First-principles data

| crystal | space group | system | theory | remark | result | experiment |
|---|---|---|---|---|---|---|
| hexagonal ordered Ta<sub>0.75</sub>Nb<sub>0.25</sub>Se<sub>2</sub> | P-6m2 | neutral niobium on the tantalum site (site 1 of 2), periodic cell with 36 atoms | PBE+D3(BJ) | - | DOS near E<sub>F</sub> (about ±0.4 eV) 0.552 states/eV per atom | - |
| monoclinic As<sub>6</sub>Cd<sub>8</sub>CsRb | P2/m | - | r2SCAN+D3(BJ) | - | DOS near E<sub>F</sub> (about ±0.4 eV) 0.043 states/eV per atom | - |
| L12 In<sub>3</sub>Y | - | neutral indium on the yttrium site, periodic cell with 32 atoms | DFT-PBEsol | doubtful | DOS near E<sub>F</sub> (about ±0.4 eV) 0.427 states/eV per atom | - |
| hexagonal MoS<sub>2</sub>Se<sub>2</sub>Ta | P-6m2 | neutral tantalum on the molybdenum site, periodic cell with 24 atoms | PBE+D3(BJ) | doubtful | DOS near E<sub>F</sub> (about ±0.4 eV) 0.517 states/eV per atom | - |
| cubic MoZn<sub>7</sub> | Fm-3m | silver-for-zinc substitution (next to 12 Zn), 1 in every 28 substituted | DFT-PBEsol | - | DOS near E<sub>F</sub> (about ±0.4 eV) 0.263 states/eV per atom | - |
| HfZrTi2N4 | I-4m2 | V substituting for Ti (site 1 of 2), 1 in 8 | DFT-r2SCAN | - | DOS near E<sub>F</sub> (about ±0.4 eV) 0.380 states/eV per atom; spin polarization near E<sub>F</sub> -0.82 %; M<sub>tot</sub> per cell 1.375 μB; largest single-site spin moment (m<sub>max</sub>) 1.609 μB | - |
| hexagonal NbS<sub>4</sub>W | P-6m2 | chlorine-for-sulfur substitution (next to 3 W), 25% Cl-doped, under +3% (0001) epitaxial strain | DFT (LDA) | - | DOS near E<sub>F</sub> (about ±0.4 eV) 0.721 states/eV per atom | - |
| lautite (CuAsS) | Pnma | Zn substituting for Cu, 25% Zn | DFT-PBEsol | - | DOS near E<sub>F</sub> (about ±0.4 eV) 0.132 states/eV per atom | - |
| trigonal HfNbS<sub>4</sub> | P-3m1 | neutral vacancy on the sulfur sublattice (next to 3 Nb), periodic cell with 24 atoms | optB88-vdW | - | DOS near E<sub>F</sub> (about ±0.4 eV) 0.312 states/eV per atom | - |
| TaNbN | P31m | - | DFT-PBEsol | - | DOS near E<sub>F</sub> (about ±0.4 eV) 0.388 states/eV per atom | - |
| tetragonal FeNiPt<sub>2</sub> | P4/mmm | - | DFT-PBEsol | - | DOS near E<sub>F</sub> (about ±0.4 eV) 0.913 states/eV per atom; spin polarization near E<sub>F</sub> -45.08 %; largest single-site spin moment (m<sub>max</sub>) 3.147 μB | - |
| Ni | - | - | DFT-r2SCAN | - | DOS near E<sub>F</sub> (about ±0.4 eV) 1.193 states/eV per atom; spin polarization near E<sub>F</sub> -77.14 %; largest single-site spin moment (m<sub>max</sub>) 0.732 μB | ordered moment 0.62 μB (for Ni, neutron scattering) |
| LaPd2In | P63/mmc | - | DFT (LDA) | - | DOS near E<sub>F</sub> (about ±0.4 eV) 0.528 states/eV per atom | - |
| tetragonal O<sub>6</sub>Pb<sub>2</sub>RuTi | I4/m | fluorine-for-oxygen substitution (site 1 of 2), with 16.7% fluorine | DFT-PBEsol | - | DOS near E<sub>F</sub> (about ±0.4 eV) 0.364 states/eV per atom; spin polarization near E<sub>F</sub> -42.34 %; M<sub>tot</sub> per cell 0.947 μB; largest single-site spin moment (m<sub>max</sub>) 0.708 μB | - |
| AgSe | F-43m | neutral Se vacancy, 32-atom cell | PBE+D4 | - | DOS near E<sub>F</sub> (about ±0.4 eV) 0.770 states/eV per atom | - |
| trigonal Al<sub>6</sub>Cu<sub>2</sub>Ru | P-3m1 | - | DFT-PBE | - | DOS near E<sub>F</sub> (about ±0.4 eV) 0.382 states/eV per atom | - |
| orthorhombic NNb | Amm2 | at a (10-10) biaxial strain of -1.2% | DFT-r2SCAN | - | DOS near E<sub>F</sub> (about ±0.4 eV) 0.102 states/eV per atom | - |
| Ni2AuCuSn4 | P2/m | Co substituting for Ni (next to 2 Cu and 6 Sn), 1 in 8 | DFT-r2SCAN | - | DOS near E<sub>F</sub> (about ±0.4 eV) 0.426 states/eV per atom | - |
| hexagonal AlC<sub>2</sub>Ti<sub>3</sub> | P6<sub>3</sub>/mmc | phosphorus-for-carbon substitution, with 8.33% phosphorus | DFT-PBE | - | DOS near E<sub>F</sub> (about ±0.4 eV) 0.354 states/eV per atom | - |
| tetragonal Ga<sub>3</sub>In<sub>3</sub>LuMg | P-4m2 | neutral magnesium on the lutetium site, periodic cell with 32 atoms | PBE+D4 | - | DOS near E<sub>F</sub> (about ±0.4 eV) 0.428 states/eV per atom | - |
| NaCl-type AsSn | - | neutral arsenic on the tin site, periodic cell with 32 atoms | DFT (LDA) | - | DOS near E<sub>F</sub> (about ±0.4 eV) 0.357 states/eV per atom | - |
| rhombohedral ordered Zr<sub>0.4</sub>Ti<sub>0.6</sub>N | R-3m | neutral zirconium on the titanium site (site 1 of 2), periodic cell with 40 atoms | DFT-r2SCAN | - | DOS near E<sub>F</sub> (about ±0.4 eV) 0.366 states/eV per atom | - |
| WTi3C4 | R-3m | neutral C interstitial, 32-atom cell | DFT-PBEsol | - | DOS near E<sub>F</sub> (about ±0.4 eV) 0.296 states/eV per atom | - |
| Hf3TaC2N2 | R-3m | Ti substituting for Hf (next to 6 N), 1 in 12 | DFT-PBE | - | DOS near E<sub>F</sub> (about ±0.4 eV) 0.305 states/eV per atom | - |
| hexagonal MoN<sub>2</sub>Zr | P-6m2 | neutral vacancy on the nitrogen sublattice, periodic cell with 36 atoms | DFT-PBE | doubtful: the average over energy may be far from the value at the Fermi level itself, and can even change the other way | DOS near E<sub>F</sub> (about ±0.4 eV) 0.316 states/eV per atom | - |
| cubic B<sub>6</sub>Th | Pm-3m | hafnium-for-thorium substitution, 1 in every 4 substituted | DFT-PBEsol | - | DOS near E<sub>F</sub> (about ±0.4 eV) 0.239 states/eV per atom | - |
| ordered FeS<sub>0.5</sub>Te<sub>0.5</sub> | - | 2D sheet | DFT-PBE | doubtful | DOS near E<sub>F</sub> (about ±0.4 eV) 0.731 states/eV per atom | - |
| trigonal ordered Sn<sub>0.5</sub>Ge<sub>0.5</sub> | P3m1 | - | DFT-PBE | - | DOS near E<sub>F</sub> (about ±0.4 eV) 0.148 states/eV per atom | - |
| RhCoNiAl3 | Immm | - | DFT-PBEsol | - | DOS near E<sub>F</sub> (about ±0.4 eV) 0.520 states/eV per atom; spin polarization near E<sub>F</sub> 3.09 %; largest single-site spin moment (m<sub>max</sub>) 0.402 μB | - |
| LiBi | P4/mmm | Ag substituting for Bi, 1 in 16 | DFT-PBEsol | - | DOS near E<sub>F</sub> (about ±0.4 eV) 0.326 states/eV per atom | - |
| hexagonal MoSe<sub>4</sub>Sn | P-6m2 | bismuth-for-tin substitution, 1 in every 4 substituted | rev-vdW-DF2 | - | DOS near E<sub>F</sub> (about ±0.4 eV) 0.360 states/eV per atom | - |
| tetragonal AgMg | P4/mmm | platinum-for-silver substitution, (001)-oriented, in-plane biaxial strain of +1.5%, 1 of 16 sites doped | DFT-PBE | - | DOS near E<sub>F</sub> (about ±0.4 eV) 0.320 states/eV per atom | - |